Calculated properties

| crystal | space group | system | theory | remark | result | experiment |
|---|---|---|---|---|---|---|
| PbHfO3 | Pbam | - | r2SCAN meta-GGA | - | atomic volume 14.1 Å3/atom | volume = 14.10 Å³/atom (100 K, diffraction) |
| chalcopyrite lithium indium telluride | I-42d, No. 122 | - | HSE06 hybrid DFT | - | calculated energy band gap 2.31 eV | band gap = 1.5 eV (tetragonal, direct) |
| La2YAlTe6 | Cmc21 | temperature: 300 | r²SCAN+rVV10 | - | r2SCAN-BTE phonon thermal conductivity at 300 K, maximised over all directions 1.44 W/(m K); Tr(κ<sub>L</sub>)/3 of the isotopically pure material at 300 K (BTE, r2SCAN functional) 1.33 W/(m K); four-phonon contribution to the total scattering rate of heat-carrying phonons at 300 K (BTE, r2SCAN) 9.2 %; thermal-conductivity-weighted median phonon mean free path at 300 K from r2SCAN BTE calculations 34.4 nm; r2SCAN-BTE κ<sub>l</sub> ∥ a at 300 K 1.44 W/(m K); κ<sub>lat</sub>,b (300 K, BTE, r2SCAN) 1.14 W/(m K) | - |
| CaLaTe<sub>4</sub>Y<sub>2</sub> | P4/mmm, No. 123 | - | DFT (PBEsol) | - | shear modulus 28 GPa; E-modulus 73 GPa | - |
| Cd<sub>2</sub>GeTe<sub>4</sub> | I-4, No. 82 | temperature: 300 | derived from AMSET without the carriers' screening of phonons (r²SCAN's bands fitted to HSE06's, with spin-orbit coupling), and from the phonons' Boltzmann equation (r²SCAN+rVV10) | - | maximum n-type thermoelectric figure of merit at 600 K (κ<sub>L</sub> scaled from 300 K) 0.5 | - |
| MgHfO3 | R3c | - | r²SCAN, at 300 K with vibrations | - | r2SCAN volume at 300 K including vibrational effects 11.48 Å3/atom | - |
| magnesium silicon nitride (MgSiN<sub>2</sub>) | P4<sub>1</sub>2<sub>1</sub>2, No. 92 | - | r2SCAN meta-GGA | without LO-TO splitting | ω<sub>max</sub>(Γ) 977 cm^-1 | MgSiN2 (wurtzite-derived orthorhombic, Pna21): highest zone-centre phonon = 1026 cm⁻¹ (powder, Raman) |
| CuBe | Pm-3m | - | revTPSS | - | crystal density 6.37 g/cm³; D(E<sub>F</sub>) 0.24 per eV per atom | - |
| LiIrMo3O8 | P63mc | temperature: 300 | r²SCAN+U | - | r2SCAN+U Boltzmann-transport lattice thermal conductivity κ<sub>l</sub> along the highest-κ direction at 300 K 26.66 W/(m K); orientation-averaged κ<sub>ph</sub> at 300 K with all elements monoisotopic (Boltzmann transport, r2SCAN with a Hubbard U correction) 25.19 W/(m K); four-phonon scattering fraction for heat-carrying modes at 300 K from the Boltzmann transport equation with r2SCAN+U 1.5 %; phonon mean free path at 50% cumulative lattice thermal conductivity at 300 K (BTE, r2SCAN+U) 148.9 nm; a-axis lattice thermal conductivity κ<sub>lat</sub> at 300 K (r2SCAN+U, phonon BTE) 26.66 W/(m K); b-axis κ<sub>L</sub> at 300 K from the phonon BTE with r2SCAN+U 26.66 W/(m K) | - |
| AlMgP<sub>3</sub>Si | C222<sub>1</sub>, No. 20 | (100) surface plane | r2SCAN meta-GGA | - | surface energy 1.16 J m-2 | - |
| beryllium molybdate (BeMoO<sub>4</sub>) | P3<sub>1</sub>21, No. 152 | (11-24) surface plane | r2SCAN meta-GGA | perhaps lowered by a distortion | surface energy 0.51 J m-2 | - |
| AuO<sub>2</sub>Sr | C2/m, No. 12 | - | an optimally tuned hybrid (PBE-based, with a spin-orbit correction) | - | offset of the lowest direct gap above the band gap, calculated with the optimally tuned hybrid 0.00 eV | - |
| Cs<sub>4</sub>Pt | P2<sub>1</sub>/m, No. 11 | - | a learned potential, harmonic, on a structure that the potential relaxed and DFT didn't | - | minimum optical mode frequency at Γ from a machine-learning force field (MLFF, imaginary modes negative) 12 cm^-1; highest zone-centre mode wavenumber from an ML force field neglecting LO/TO splitting 190 cm^-1; lowest phonon frequency at cell-doubling wavevectors from a machine-learning potential (negative if imaginary) 5 cm^-1; wavenumber of the largest imaginary mode from a machine-learned force field (written as negative, 0 if absent) 0 cm^-1; upper limit of the phonon spectrum predicted by an ML potential 190 cm^-1; mean phonon frequency ⟨ω⟩ (MLIP) 45 cm^-1 | - |
| TeSeO4 | P21 | - | r²SCAN+rVV10 | - | crystal density 5.32 g/cm³; E<sub>compound</sub> − E<sub>competing</sub> phases 17 meV atom⁻¹; energy of cohesion 3.70 eV atom⁻¹ | TeSeO4 (Cc): density = 4.927 g/cm³ (X-ray diffraction) |
| Cu<sub>2</sub>Mg<sub>11</sub>Sb<sub>8</sub> | P-1, No. 2 | - | r2SCAN meta-GGA | - | magnetic moment per atom 0.00 μB/atom | - |
| Mg<sub>4</sub>O<sub>5</sub>V | R-3m, No. 166 | - | r²SCAN+U | - | largest site-resolved magnetic moment 2.17 μ_B; energy advantage of parallel spin alignment over the best alternative arrangement -284 meV per magnetic atom | - |
| Bi4CoRh3Te4 | R3 | - | r²SCAN+rVV10 | - | crystal density 10.40 g/cm³; E<sub>compound</sub> − E<sub>competing</sub> phases 32 meV atom⁻¹; energy of cohesion 3.89 eV atom⁻¹ | - |
| wurtzite magnesium sulfide | P6<sub>3</sub>mc, No. 186 | - | HSEsol | - | atomic volume 22.3 Å3/atom | MgS (Fm-3m): volume = 17.61 Å³/atom (diffraction) |
| N<sub>2</sub>WZn | P6<sub>3</sub>/mmc, No. 194 | - | r2SCAN meta-GGA | - | crystal density 11.71 g/cm³; E<sub>compound</sub> − E<sub>competing</sub> phases 35 meV atom⁻¹; energy of cohesion 5.17 eV atom⁻¹ | - |
| lithium digermanate (Li<sub>2</sub>Ge<sub>2</sub>O<sub>5</sub>) | Imm2, No. 44 | (010) surface plane | r2SCAN meta-GGA | - | valence band maximum below the vacuum level 5.96 eV | - |
| Al<sub>2</sub>O<sub>5</sub>Si | I4<sub>1</sub>/amd, No. 141 | - | r2SCAN meta-GGA | - | magnetic moment per atom 0.00 μB/atom | - |
| CuLa<sub>4</sub>Y | Cmcm, No. 63 | - | r2SCAN meta-GGA | - | heat of formation -0.05 eV atom⁻¹ | - |
| S<sub>2</sub>SnTa | P6<sub>3</sub>/mmc, No. 194 | gap: HSE06 | PBEsol, with independent particles | - | thickness for OD 3 at 193 nm 47 nm; Re(ñ) of the film at 193 nm 1.76; imaginary refractive index k of the film at 193 nm 2.29 | - |
| BCa<sub>2</sub>N<sub>2</sub> | R-3m, No. 166 | - | DFT (PBEsol) | - | heat of formation -1.02 eV atom⁻¹ | - |
| beta-gold monoselenide | C2/m, No. 12 | - | optB86b-vdW | - | crystal density 9.87 g/cm³; E<sub>compound</sub> − E<sub>competing</sub> phases -23 meV atom⁻¹; D(E<sub>F</sub>) 0.12 per eV per atom | - |
| NaSbSe<sub>2</sub> | Fd-3m, No. 227 | - | r2SCAN meta-GGA | - | electronic contribution to the dielectric constant 10.61; wavenumber of the lowest optical phonon at the Γ point -23 cm^-1; maximum phonon frequency ω<sub>max</sub> at Γ (with NAC) 200 cm^-1 | - |
| BrCsK<sub>8</sub> | R3m, No. 160 | - | DFT (PBEsol) | - | electrical resistivity at 300 K 11.1 uOhm cm | - |
| indium sulfide (In<sub>2</sub>S<sub>3</sub>) | R-3c, No. 167 | - | Boltzmann equation in r²SCAN | - | wave-like tunneling fraction of the lattice thermal conductivity at 300 K from the Boltzmann transport equation with r2SCAN 6.08 %; lattice thermal conductivity anisotropy ratio κ<sub>max</sub>/κ<sub>min</sub> at 300 K (BTE, r2SCAN) 1.27; smallest principal value of the lattice thermal conductivity tensor at 300 K from the Boltzmann transport equation with r²SCAN 3.50 W/(m K); mean relative spectral width of the phonon modes at 300 K from Boltzmann transport theory at the r²SCAN level 2.98 %; isotropic average of the lattice thermal conductivity tensor at 300 K (Boltzmann transport, r2SCAN meta-GGA) 3.82 W/(m K) | - |
| MoO<sub>3</sub>Sm | Cmcm, No. 63 | - | r²SCAN+U | - | heat of formation -2.91 eV atom⁻¹ | - |
| AlIrSi<sub>6</sub> | R-3, No. 148 | wavelength: 193 | HSE06 with independent particles, at long wavelengths | - | HSE06 independent-particle refractive index in the long-wavelength limit 4.35; long-wavelength birefringence in the independent-particle approximation with HSE06 bands 0.124 | - |
| CoIr<sub>2</sub>MgSb<sub>3</sub>TaV | Pna2<sub>1</sub>, No. 33 | - | r2SCAN meta-GGA | - | atomic volume 17.6 Å3/atom | - |
| Ca2Pt9Ga8 | R-3m | - | r2SCAN meta-GGA | - | heat of formation -0.78 eV atom⁻¹ | - |